Task: estimate the r2SCAN result for the (0001) surface of Ba2CdTeO6 in R-3.
Answer: surface formation energy 1.1 J/m^2

Q: What does HSE06 give for PbRbIO6 in P6322?
A: The calculated bandgap is 3.2 eV.

Q: What does r2SCAN give for rock-salt SrTe?
A: The lattice thermal conductivity along the most conductive direction at 300 K (BTE, r2SCAN) is 9.95 W/m·K.

Q: What does Boltzmann equation in r2SCAN give for BeCN2 in I-4m2?
A: The fraction of the phonon thermal conductivity carried by interband tunneling at 300 K (r2SCAN BTE) is 1.00 %, the κ_L anisotropy (max/min) at 300 K from the r²SCAN phonon BTE is 1.27, the r2SCAN phonon thermal conductivity κ_ph in the direction of poorest heat conduction at 300 K is 50.0 W/m·K, the ⟨Γ/ω⟩ (phonon BTE, r2SCAN, 300 K) is 0.60 % and the lattice thermal conductivity (κ_xx + κ_yy + κ_zz)/3 at 300 K (r2SCAN, BTE) is 58.89 W/m·K.

Q: What does r2SCANh, of the electrons alone, at long wavelengths give for TaTiTlO5 in Pnma?
A: The optical anisotropy Δn is 0.087 and the refractive index n is 2.158.

Q: What does r2SCAN+rVV10 give for NdOSe in Cmce?
A: The ΔE_f is -2.8 eV/atom.

Q: What does r2SCAN+rVV10 give for Li2HfAs2 in P-3m1?
A: The ΔE_f is -1.0 eV/atom.

Task: estimate the strained cells' levels (r2SCAN, without spin-orbit coupling) result for GaZnAsS in R3m.
Answer: hole deformation potential 3.3 eV

Task: estimate the r2SCAN result for a (013)-oriented RhNiB surface in Pnma (spin polarization neglected).
Answer: surface formation energy 2.3 J/m^2

Task: estimate the Meep, on r2SCAN result for hexagonal FeGe (gap: HSE06).
Answer: mask's best-focus shift between two pitches 8.6 nm and dense-line contrast of the mask 93.1 %

Q: What does r2SCAN give for Sn3Ba2O8 in P63mc?
A: The G is 24 GPa and the modulus of elasticity in tension is 66 GPa.

Task: estimate the HSE06 result for MgHo2GeO6 in P21/c.
Answer: 300 K lattice thermal conductivity (LTC) along a from the Peierls–Boltzmann equation using HSE06 6.96 W/m·K, HSE06 phonon thermal conductivity in the b direction at 300 K from Boltzmann transport theory 6.69 W/m·K, lattice thermal conductivity along the c axis at 300 K (BTE, HSE06) 6.69 W/m·K, Λ_50 at 300 K (phonon BTE, HSE06) 85.5 nm, direction-averaged LTC in the isotopically pure limit at 300 K (phonon BTE at the HSE06 level) 6.80 W/m·K and Γ_4ph/Γ_total of heat-carrying modes (300 K, BTE, HSE06) 7.4 %

Q: What does r2SCAN give for IrFeBa4O8 in Cmmm?
A: The mean atomic volume is 16 Å³ per atom.

Task: estimate the G0W0 with spin-orbit coupling result for ZrCuSiAs-type ZnLaAsO.
Answer: calculated bandgap 1.5 eV
Measurements on it find a band gap of 1.5 eV (tetragonal ZrCuSiAs-type, quoted from earlier work).

Task: estimate the r2SCAN result for Mn6Mg2CN in P4/mmm.
Answer: crystal density 5.03 g/cm^3, signed distance to the hull of all other phases (positive above) 91 meV atom⁻¹, crystal binding energy relative to isolated atoms 3.70 eV/atom and Fermi-level density of states 0.34 per eV per atom

Q: What does HSE06 give for In2SiO5 in C2/c?
A: The net magnetization is 0.0 μB per atom.

Q: What does r2SCAN give for Mn3Tl2S6 in C2/m?
A: The bulk modulus is 45 GPa.

Q: What does r2SCAN give for NiMg3Si3 in C2/m?
A: The net magnetization is 0.0 μB per atom.

Task: estimate the r2SCAN result for a (10-10)-oriented SnMg7 surface in P-6m2.
Answer: surface formation energy 0.6 J/m^2

Q: What does r2SCAN give for a (130)-oriented Ag4Mg4Ba5 surface in I4/m?
A: The E_vac − E_F is 2.4 eV.

Task: estimate the optB86b-vdW result for GeTe2 in P-3m1.
Answer: mean atomic volume 28 Å³ per atom

Task: estimate the r2SCAN result for ordered In1.5Ga0.5O3 in Ia-3 (spin polarization neglected).
Answer: calculated bandgap 1.8 eV

Task: estimate the r2SCAN result for CrHfSi in Pnma.
Answer: mean atomic volume 16 Å³ per atom

Task: estimate the r2SCAN+rVV10 result for a (10-16)-oriented Th3BaAs4 surface in P63/mmc.
Answer: E_vac − E_F 3.2 eV